compound  symmetry  case  theory  net magnetic moment [μB/atom]  experimental value
TiCo2Ga intermetallic  Fm-3m, cubic  under biaxial strain of +4.5% in the (001) plane, other dimensions fixed  DFT-LDA  0.19  unstrained TiCo2Ga (Fm-3m): saturation moment per atom = 0.1875 μB
copper silver cobalt bromide (CuAgCoBr4)  I-4, tetragonal  -  HSE06 hybrid DFT  0.43  -
HfV2S3Se3  P3m1, trigonal  -  EV93  0.23  -
thallium vanadium fluoride (Tl2VF6)  Fm-3m, cubic  uniaxial strain ε = +0.8% along [111]  r2SCAN meta-GGA  0.11  -